| crystal | space group | system | method | remark | result | expt. |
|---|---|---|---|---|---|---|
| C49 TiSi2 | Cmcm | W substituting for Ti, 25% W | GGA-PBEsol | - | lattice parameter a 3.499 Å; unit-cell parameter b 13.31 Å; c-axis length 3.567 Å; average distance from the impurity site to the 10 nearest atoms 2.653 Å; volume change per atom -0.489 % | - |
| RhPt | P4/mmm | - | GGA-PBEsol | - | lattice parameter a 2.723 Å; c-axis length 3.842 Å; theoretical density 17.37 g/cc; average distance from each atom to its closest neighbor 2.720 Å; shortest interatomic distance 2.720 Å | - |
| roquesite (InCuS2) | - | Cd atom occupying an In lattice site (CdIn), 1 in 8 | GGA-PBE | - | lattice parameter a 5.563 Å; c-axis length 11.28 Å; average distance from the impurity site to the 4 nearest atoms 2.551 Å; volume change per atom -0.165 % | - |
| Pb3Sn | C2/m | - | GGA-PBEsol | doubtful: the k-mesh, or the interpolation on it, may be too coarse | lattice parameter a 5.942 Å; unit-cell parameter b 3.538 Å; c-axis length 11.39 Å; average distance from each atom to its closest neighbor 3.368 Å; conventional-cell β 102.7 ° | - |
| ordered CdS0.75Te0.25 | P3m1, no. 156 | Sb atom occupying a S lattice site (SbS) (site 2 of 3), 1 in 12 | GGA-PBEsol | - | lattice parameter a 4.241 Å; c-axis length 14.07 Å; average distance from the impurity site to the 4 nearest atoms 2.693 Å; volume change per atom 1.640 % | - |
| rock-salt CdO | - | - | GGA-PBEsol | - | lattice parameter a 4.703 Å; theoretical density 8.201 g/cc; average distance from each atom to its closest neighbor 2.351 Å; shortest interatomic distance 2.351 Å | a = 4.695 Å (298 K), density = 8.15 g/cm³ (rock-salt) |
| InAlO3 | R32, no. 155 | - | GGA-PBEsol | - | lattice parameter a 5.192 Å; c-axis length 13.61 Å | - |
| Fe2YSi2 | I4/mmm, no. 139 | - | GGA-PBEsol | - | lattice parameter a 3.918 Å; c-axis length 9.434 Å; theoretical density 5.888 g/cc; average distance from each atom to its closest neighbor 2.404 Å; shortest interatomic distance 2.243 Å | a = 3.91, c = 9.92 Å (powder) |
| ordered In0.8Ga0.2Sb | R3m, no. 160 | - | GGA-PBEsol | - | lattice parameter a 4.556 Å; c-axis length 55.78 Å | - |
| Si2GeSn | P-4m2 | Al substituting for Si, 1 in 16 | GGA-PBE | - | lattice parameter a 4.128 Å; c-axis length 5.879 Å; average distance from the impurity site to the 4 nearest atoms 2.571 Å; volume change per atom 0.562 % | - |
| spinel Si3N4 | - | - | r²SCAN | - | lattice parameter a 7.730 Å | a = 7.8 Å (γ, powder, X-ray diffraction) |
| ZrSiO4 | F-43m, no. 216 | Al atom occupying a Si lattice site (AlSi), 1 in 4 | GGA-PBEsol | - | lattice parameter a 8.325 Å; average distance from the impurity site to the 4 nearest atoms 1.749 Å; volume change per atom 2.699 % | - |
| ScBS3 | I-4m2 | Si substituting for B, 1 in 5 | GGA-PBEsol | - | lattice parameter a 3.414 Å; c-axis length 14.91 Å; average distance from the impurity site to the 4 nearest atoms 2.208 Å; volume change per atom 2.589 % | - |
| GeSi2N4 | Pm, no. 6 | C atom occupying a N lattice site (CN) (site 2 of 8), 1 in 16 | GGA-PBEsol | - | lattice parameter a 7.829 Å; unit-cell parameter b 2.972 Å; c-axis length 7.869 Å; average distance from the impurity site to the 3 nearest atoms 1.846 Å; volume change per atom 1.328 % | - |
| zinc-blende GaSb | - | Zn atom occupying a Ga lattice site (ZnGa), 1 in 16 | GGA-PBE | - | lattice parameter a 6.205 Å; average distance from the impurity site to the 4 nearest atoms 2.650 Å; volume change per atom -0.720 % | - |
| full-Heusler Co2MnSi | - | - | GGA-PBEsol | - | lattice parameter a 5.560 Å; theoretical density 7.764 g/cc; average distance from each atom to its closest neighbor 2.407 Å; shortest interatomic distance 2.407 Å | a = 5.654 Å (bulk) |